First-principles data

| Formula | Symmetry | Case | Method | Remark | Result | expt. |
|---|---|---|---|---|---|---|
| MnFrCl₃ | #194 | aluminum substituting for manganese, 1-in-6 replacement | DD-RSH-CAM | - | calculated largest spacing between adjacent energy levels near the Fermi level 6.176 eV; total spin magnetic moment of the cell 24 μB; highest spin magnetic moment among all atomic sites 4.654 μB | - |
| Ga₅InAs₅Sb | #6 | - | HSE06 | - | calculated largest spacing between adjacent energy levels near the Fermi level 0.593 eV; calculated energy gap between occupied and unoccupied states 0.593 eV | - |
| ordered CdS₀.₇₅Te₀.₂₅ | #160 | chlorine substituting for sulfur (site 2 of 3), 1-in-12 replacement | HSE06 | - | calculated largest spacing between adjacent energy levels near the Fermi level 0.565 eV; calculated energy gap between occupied and unoccupied states 0.000 eV | - |
| Sn₃O₄ | #14 | - | MS-PBEl | - | calculated largest spacing between adjacent energy levels near the Fermi level 1.876 eV; calculated energy gap between occupied and unoccupied states 1.876 eV | Sn3O4 (P21/c): band gap = 2.61 eV (nanostructure, diffuse reflectance) |
| GaAlNP | Pmc21 | C substituting for N, 1 in 8 | HSE06 | - | calculated largest spacing between adjacent energy levels near the Fermi level 0.772 eV; calculated energy gap between occupied and unoccupied states 0.000 eV | - |
| Ag₂SrS₂ | #164 | - | r²SCAN | - | calculated largest spacing between adjacent energy levels near the Fermi level 1.261 eV; calculated energy gap between occupied and unoccupied states 1.261 eV | - |
| LuLiTe₂ | #164 | neutral lithium vacancy, supercell size: 36 atoms | HSE06 | - | calculated largest spacing between adjacent energy levels near the Fermi level 1.681 eV; calculated energy gap between occupied and unoccupied states 0.000 eV | - |
| ordered Cd₀.₈₇₅Zn₀.₁₂₅S₀.₈₇₅Te₀.₁₂₅ | #160 | neutral cadmium vacancy (site 6 of 7), supercell size: 48 atoms | HSE06 | doubtful: the run may have ended in a false, metastable or unconverged electronic or spin state | calculated largest spacing between adjacent energy levels near the Fermi level 1.130 eV; calculated energy gap between occupied and unoccupied states 0.000 eV | - |
| NbSrNO₂ | #99 | carbon substituting for nitrogen, 1-in-8 replacement | r²SCAN | - | calculated largest spacing between adjacent energy levels near the Fermi level 0.621 eV; calculated energy gap between occupied and unoccupied states 0.621 eV | undoped NbSrNO2 (alloy, I4/mcm): band gap = 1.9 eV (optical absorption edge) |
| ordered Mg₀.₅Cd₀.₂₅Hg₀.₂₅Se | #156 | lithium substituting for cadmium, 1-in-4 replacement | HSE06 | - | calculated largest spacing between adjacent energy levels near the Fermi level 1.531 eV; calculated energy gap between occupied and unoccupied states 0.000 eV | - |
| Zn₄Cd₃O₇ | #8 | yttrium substituting for zinc (site 4 of 4), 1-in-8 replacement | HSE06 | - | calculated largest spacing between adjacent energy levels near the Fermi level 1.453 eV; calculated energy gap between occupied and unoccupied states 0.000 eV | - |
| ordered PbS₀.₅Se₀.₅ | #65 | tin substituting for lead (next to 2 S and 4 Se), doped with 3.12% tin | HSE06 | - | calculated largest spacing between adjacent energy levels near the Fermi level 0.644 eV; calculated energy gap between occupied and unoccupied states 0.644 eV | undoped PbS0.5Se0.5 (alloy, Fm-3m): band gap = 0.33 eV (300 K) |
| ordered ZnGe₀.₅Si₀.₅P₂ | #82 | tin substituting for silicon, 1-in-4 replacement | SCAN | - | calculated largest spacing between adjacent energy levels near the Fermi level 1.451 eV; calculated energy gap between occupied and unoccupied states 1.451 eV | - |
| monoclinic VInO₄ | #12 | germanium substituting for vanadium (site 1 of 2), 1-in-4 replacement | HISS | - | calculated largest spacing between adjacent energy levels near the Fermi level 3.268 eV; calculated energy gap between occupied and unoccupied states 1.953 eV; total spin magnetic moment of the cell 1 μB; highest spin magnetic moment among all atomic sites 0.452 μB | - |
| ZrRb₂ClBr₅ | #107 | - | DD-PBE0 | - | calculated largest spacing between adjacent energy levels near the Fermi level 5.090 eV; calculated energy gap between occupied and unoccupied states 5.090 eV | - |
| Ca2MnBr6 | - | neutral Ca vacancy in a sheet, 27-atom cell | HSE06 | - | calculated largest spacing between adjacent energy levels near the Fermi level 2.326 eV; calculated energy gap between occupied and unoccupied states 1.395 eV; total spin magnetic moment of the cell 13 μB; highest spin magnetic moment among all atomic sites 4.614 μB | - |